Simulation summary

Task: estimate the r2SCAN result for monoclinic As₃B₂Ga₄N₃ (Cm, No. 8).
Answer: electronic density of states near the Fermi level (within about 0.4 eV) 0.188 states/eV per atom

Q: What does PBEsol give for monoclinic Nb₂O₈TiV (Cm, No. 8)?
A: The electronic density of states near the Fermi level (within about 0.4 eV) is 0.398 states/eV per atom and the degree of spin polarisation around EF is 61.93 %.

Task: estimate the WC result for HfTi3N2 (Pmn21) (+2.4% biaxial strain in the (001) plane, other dimensions held).
Answer: electronic density of states near the Fermi level (within about 0.4 eV) 0.551 states/eV per atom

Task: estimate the r2SCAN result for orthorhombic RuSiTa (Ima2, No. 46) (+2% biaxial strain parallel to (001), zero out-of-plane strain).
Answer: electronic density of states near the Fermi level (within about 0.4 eV) 0.671 states/eV per atom, E(ε) − E(0) 19.45 meV per atom and average in-plane stress (σxx + σyy)/2 (tensile > 0) 10.32 GPa

Task: estimate the r2SCAN result for monoclinic C₄Cr₃Nb (C2/m, No. 12) (magnetic ordering: ferromagnetic).
Answer: electronic density of states near the Fermi level (within about 0.4 eV) 0.434 states/eV per atom, degree of spin polarisation around EF 51.43 % and largest local spin magnetic moment μ_spin 2.291 μB

Q: What does PBE give for orthorhombic Hf₂NbO₈V (Cmm2, No. 35) (remark: doubtful: the average over energy may be far from the value at the Fermi level itself, and can even change the other way)?
A: The electronic density of states near the Fermi level (within about 0.4 eV) is 0.305 states/eV per atom and the degree of spin polarisation around EF is 96.52 %.

Q: What does vdW-DF-cx give for rhombohedral Co₇Ge₃Si₃Ti₄ (R3m, No. 160) (P = 4 GPa)?
A: The electronic density of states near the Fermi level (within about 0.4 eV) is 0.718 states/eV per atom.

When unstrained VMoO5 (P4/n) is measured, the ordered moment is 0.41 μB (for V, 2 K, neutron powder diffraction).
Q: What does rev-vdW-DF2 give for tetragonal vanadyl molybdate (P4/n, No. 85) (+2.4% isotropic strain within the (001) plane)?
A: The electronic density of states near the Fermi level (within about 0.4 eV) is 0.256 states/eV per atom, the degree of spin polarisation around EF is 25.86 %, the largest local spin magnetic moment μ_spin is 0.597 μB, the E(ε) − E(0) is 3.688 meV per atom and the average in-plane stress (σxx + σyy)/2 (tensile > 0) is 2.172 GPa.

Q: What does PBEsol give for orthorhombic NbO₄Ti (Pmn2₁, No. 31) (+2.4% biaxial strain parallel to (100), zero out-of-plane strain)?
A: The electronic density of states near the Fermi level (within about 0.4 eV) is 0.416 states/eV per atom, the E(ε) − E(0) is 17.73 meV per atom and the average in-plane stress (σxx + σyy)/2 (tensile > 0) is 10.46 GPa.

Task: estimate the PBEsol result for TiVMo2N4 (P-6m2) (+0.75% shear strain between [11-20] and [0001]).
Answer: electronic density of states near the Fermi level (within about 0.4 eV) 0.377 states/eV per atom, E(ε) − E(0) 0.345 meV per atom and shear stress component 1.570 GPa

Task: estimate the PBEsol result for cubic OPbSe (P2₁3, No. 198) (remark: doubtful).
Answer: electronic density of states near the Fermi level (within about 0.4 eV) 0.277 states/eV per atom

Q: What does r2SCAN+D3(BJ) give for trigonal Al₃B₅N₈ (P3m1, No. 156) (P = 1 GPa)?
A: The electronic density of states near the Fermi level (within about 0.4 eV) is 0.161 states/eV per atom.

Task: estimate the vdW-DF-C09 result for trigonal ordered NbS₀.₂₅Se₁.₇₅ (P3m1, No. 156) (remark: doubtful).
Answer: electronic density of states near the Fermi level (within about 0.4 eV) 0.716 states/eV per atom

Q: What does PBEsol give for trigonal C₂Mo₃P₄Ti₃ (P3̄m1, No. 164)?
A: The electronic density of states near the Fermi level (within about 0.4 eV) is 0.426 states/eV per atom, the polycrystalline shear modulus in the Voigt-Reuss-Hill approximation is 125.7 GPa, the Hill-averaged Young's modulus is 315.3 GPa, the second-order elastic constant C11 is 346.7 GPa, the second-order elastic constant C12 is 101.9 GPa and the second-order elastic constant C13 is 153.9 GPa.

Q: What does revPBE give for IrCo2 (I4/mcm)?
A: The electronic density of states near the Fermi level (within about 0.4 eV) is 1.330 states/eV per atom, the degree of spin polarisation around EF is -37.69 % and the largest local spin magnetic moment μ_spin is 1.748 μB.

Q: What does vdW-DF-C09 give for MoV3O8 (Cm) (at 6 GPa)?
A: The electronic density of states near the Fermi level (within about 0.4 eV) is 0.409 states/eV per atom.

Task: estimate the PBEsol result for Fe6Co6PtNi (P4mm).
Answer: electronic density of states near the Fermi level (within about 0.4 eV) 0.910 states/eV per atom, degree of spin polarisation around EF -61.32 % and largest local spin magnetic moment μ_spin 2.766 μB

Q: What does PBEsol give for Li13Sn5 (P-3m1) (at 6 GPa)?
A: The electronic density of states near the Fermi level (within about 0.4 eV) is 0.169 states/eV per atom.

Task: estimate the PBEsol result for rhombohedral LiMg₂Mn₃O₈ (R3m, No. 160).
Answer: electronic density of states near the Fermi level (within about 0.4 eV) 0.223 states/eV per atom and largest local spin magnetic moment μ_spin 2.493 μB

Task: estimate the PBE+D3(BJ) result for hexagonal close-packed lithium metal.
Answer: electronic density of states near the Fermi level (within about 0.4 eV) 0.470 states/eV per atom

Q: What does r2SCAN+rVV10 give for monoclinic PbPt₃S₄Se₄ (P2/m, No. 10)?
A: The electronic density of states near the Fermi level (within about 0.4 eV) is 0.189 states/eV per atom.

Q: What does r2SCAN give for Pt7Si4 (Imm2)?
A: The electronic density of states near the Fermi level (within about 0.4 eV) is 0.296 states/eV per atom.

Task: estimate the PBEsol result for orthorhombic CrMnNb₂P₂ (Pmn2₁, No. 31) ([100], [010] shear strain component = +4.5%).
Answer: electronic density of states near the Fermi level (within about 0.4 eV) 0.753 states/eV per atom, degree of spin polarisation around EF -16.10 %, largest local spin magnetic moment μ_spin 1.533 μB, E(ε) − E(0) 13.20 meV per atom and shear stress component 7.144 GPa

Task: estimate the r2SCAN result for orthorhombic dinickel silicide (uniaxial strain ∥ [100]: +3%, transverse dimensions constant).
Answer: electronic density of states near the Fermi level (within about 0.4 eV) 0.390 states/eV per atom